compound & symmetry & case & functional & remark & calculated band gap [eV] & measured \\
\hline
BaNbO8P2 & C2/m, No. 12 & +1.5% [100] uniaxial strain & OFR2 & doubtful: a missing or small moment may come from starting with too little spin, or none & 0.00 & - \\
WMo2S5Te & P3m1 & -0.5% biaxial strain in the (0001) plane & TASK & doubtful: the gap is so narrow that the bands may be crossed or inverted & 0.06 & - \\
AsCl3FRb & P1, No. 1 & (001) biaxial strain, ε = -3% & HSE06 & - & 4.68 & - \\
Ag2CaZn2 & I4/mmm, No. 139 & - & HSE06 & - & 0.00 & - \\
MnRh4Ta3 & I4/mmm, No. 139 & - & r2SCAN+SOC & - & 0.00 & - \\
CdKNaTe2 & I-4m2, No. 119 & - & HSE06 & - & 1.77 & - \\
MoTi4 & R-3m, No. 166 & - & HSE06 & - & 0.00 & - \\
Cu2O2Pb & I41/amd, No. 141 & - & DD-r2SCANH+SOC & - & 1.42 & Cu2O2Pb (C2/c): band gap 1.7 eV (powder, optical measurement) \\